Calculated properties

Formula, Symmetry, System, lab value, Method, Remark, Result
MgBeO2, Cm, -, -, PBE+D3(BJ), doubtful: it includes the strain energy of another functional's geometry, formation energy -2.6 eV per atom
(0001) Li2AgP surface, P6_3/mmc, 19.0 Å film, -, DFT (PBEsol), -, DOS within ~0.2 eV of E_F 0.075 states/eV per atom
SiGe7, P-43m, -, -, PET-OMat-S (machine-learned potential), -, shear sound speed (polycrystalline) 3.072 km/s; elastic-constant Debye temperature T_D 352.7 K
In3GaTeSe3, P3m1, "Si_{In} (next to 1 In and 3 Se), 8.33% Si", -, r2SCAN+D3(BJ), -, theoretical largest gap near E_F 0.400 eV; theoretical E_gap (HOMO-LUMO) 0.000 eV
YCu2, Imma, "V_{Cu}^{0}, 24-atom cell, Y-rich", -, DFT (PBEsol), -, defect formation energy 0.7 eV
K4CdAs2, R-3m, -, -, PET-OMat-S (machine-learned potential), -, bulk modulus 14 GPa
GeO2 (germanium dioxide), I4_1/amd, "Ag_{Ge}, 1 in 10", -, HSE06@PBE, -, theoretical E_gap (HOMO-LUMO) 1.556 eV; net spin magnetic moment per cell 1 μB; largest on-site spin moment 0.346 μB
(110) Hf2RuNi surface, P4/mmm, 4.5 Å film, -, PET-OMat-S (machine-learned potential), -, surface energy σ 1.6 J m-2
(11-20) ScInAl2N4 surface, P3m1, 6.6 Å film, -, PET-OMat-S+D3(BJ) (machine-learned potential), -, surface energy σ 1.8 J m-2
(010) Fe5Co surface, Cmmm, 17.9 Å film, -, PET-OMat-S (machine-learned potential), -, surface energy σ 2.5 J m-2
PbSnS2, P2_1/m, "two-dimensional crystal, 1 layer", -, DFT-LDA, doubtful, ionization potential (IP) 5.1 eV
GeSe2 (germanium diselenide), I-42d, -, -, DFT (PBE), -, V/N 29 Å3/atom
Ga3PAs2, P3m1, "V_{P}^{0} (site 1 of 2), 36-atom cell, from the pure elements", -, rSCAN, doubtful: it includes the strain energy of another functional's geometry, defect formation energy 3.5 eV
wurtzite cadmium telluride, P6_3mc, -, "CdTe (P63mc): band gap 1.47 eV (film, UV-Vis absorption)", DFT-LDA, -, theoretical minimum direct energy gap 0.345 eV
La2H5, I4_1/amd, -, -, WC, -, DOS within ~0.4 eV of E_F 0.189 states/eV per atom
(11-20) AlWRu surface, P3m1, 4.2 Å film, -, r2SCAN meta-GGA, -, DOS within ~0.2 eV of E_F 0.886 states/eV per atom
TaMo3S6Te2, P-6m2, "Bi substituting for Te, 1 in 6", -, DFT-LDA, -, DOS within ~0.4 eV of E_F 0.282 states/eV per atom
Sn2S3Se, Cm, "two-dimensional crystal, 4 layers", -, r2SCAN+D3(BJ), -, average distance from each atom to its closest neighbor 2.592 Å; thickness d from the bottommost to the topmost atom 21.23 Å; average interlayer distance d 6.051 Å
Cd3ZnSe4, P-43m, -, -, DFT (PBE), -, formation energy -0.6 eV per atom
(11-20) PtSeTe surface, P3m1, 7.9 Å film, -, DFT (PBE), -, DOS within ~0.2 eV of E_F 0.678 states/eV per atom
WMoS2Se2, P-6m2, "neutral W-on-Se antisite, 24-atom cell, from the pure elements", -, rev-vdW-DF2, -, defect formation energy 5.7 eV
Ga2AlPAs2, I-4m2, "Zn substituting for Al, 1 in 5", -, PET-OMat-S (machine-learned potential), -, ΔE_sub 0.8 eV
Cd8Zn4Se3S5Te4, P1, -, -, PBE+D3, doubtful: it includes the strain energy of another functional's geometry, "E_mix (ref. Cd2ZnSe2Te and Cd2ZnS2Te, both Cm) -0.557 meV per atom"
CaMg2S3O12, P6_3/m, "Li_{Mg}, 1 in 4", -, TPSS, doubtful: it includes the strain energy of another functional's geometry, ΔE_sub 3.9 eV